First-principles data

[HSE03] BaCu2As2 (space group P4/nmm), +2.4% shear strain between [001] and [100]: N(E) within ~0.2 eV of E_F = 0.331 states/eV per atom, E(ε) − E(0) = 2.075 meV per atom, shear stress component = 1.380 GPa
[SOGGA11] In2Ga2N3Sb (space group R3m), at 16 GPa (remark: doubtful): N(E) within ~0.2 eV of E_F = 0.180 states/eV per atom
[DFT (r2SCAN)] LaNi2As2 (space group I4/mmm), +1.5% biaxial strain in the (001) plane, other dimensions held: N(E) within ~0.2 eV of E_F = 0.512 states/eV per atom, E(ε) − E(0) = 6.171 meV per atom, average in-plane stress (σ_xx + σ_yy)/2 (tensile > 0) = 3.577 GPa
[HSE06+D3(BJ)] TiWSSe3 (space group P3m1): N(E) within ~0.2 eV of E_F = 0.159 states/eV per atom, Hill shear modulus = 39.98 GPa, Hill Young's modulus E_H = 98.69 GPa, single-crystal elastic constant C11 = 194.6 GPa, single-crystal elastic constant C12 = 50.90 GPa, single-crystal elastic constant C13 = 14.29 GPa
[MVS] Co5Pd (space group P-3m1), at 15 GPa: N(E) within ~0.2 eV of E_F = 0.954 states/eV per atom, degree of spin polarisation around E_F = -72.38 %, max. atomic spin moment m_s = 1.918 μB
[HSE06+D3(BJ)] Hf3S4Te2 (space group C2/m), +2% biaxial strain in the (100) plane, other dimensions held: N(E) within ~0.2 eV of E_F = 0.031 states/eV per atom, E(ε) − E(0) = 5.826 meV per atom, average in-plane stress (σ_xx + σ_yy)/2 (tensile > 0) = 1.824 GPa
[hybrid DFT (HSE06)] FeAl (space group Pm-3m): N(E) within ~0.2 eV of E_F = 0.780 states/eV per atom, degree of spin polarisation around E_F = -85.34 %, max. atomic spin moment m_s = 1.039 μB; vs observed: ordered moment 0 μB (for Fe)
[MS1] PtAl4 (space group I4/mmm): N(E) within ~0.2 eV of E_F = 0.333 states/eV per atom
[HISS] C15 ZrCo2 (space group Fd-3m), +1.6% uniaxial strain along [001]: N(E) within ~0.2 eV of E_F = 0.645 states/eV per atom
[HISS] δ-Al3Ni2, -2% uniaxial strain along [11-20]: N(E) within ~0.2 eV of E_F = 0.192 states/eV per atom, E(ε) − E(0) = 3.821 meV per atom, uniaxial normal stress (compression negative) = -4.705 GPa
[hybrid DFT (HSE06)] AuGa2 (space group Ibam): N(E) within ~0.2 eV of E_F = 0.272 states/eV per atom
[TM] VAu (space group P4/nmm): N(E) within ~0.2 eV of E_F = 0.750 states/eV per atom, degree of spin polarisation around E_F = 17.98 %, max. atomic spin moment m_s = 0.688 μB
[PBEsol+SOC] Hf5Au (space group P4/mmm): N(E) within ~0.2 eV of E_F = 1.085 states/eV per atom
[DFT (LDA)] FeMn3Al4 (space group P4/mmm): N(E) within ~0.2 eV of E_F = 0.780 states/eV per atom, degree of spin polarisation around E_F = -25.52 %, max. atomic spin moment m_s = 2.274 μB
[DFT (r2SCAN)] ScIr2Ga (space group Fm-3m), -2% biaxial strain in the (110) plane: N(E) within ~0.2 eV of E_F = 0.096 states/eV per atom, E(ε) − E(0) = 15.71 meV per atom, average in-plane stress (σ_xx + σ_yy)/2 (tensile > 0) = -8.790 GPa
[SCAN] CaCuAl (space group I4/mmm): N(E) within ~0.2 eV of E_F = 0.330 states/eV per atom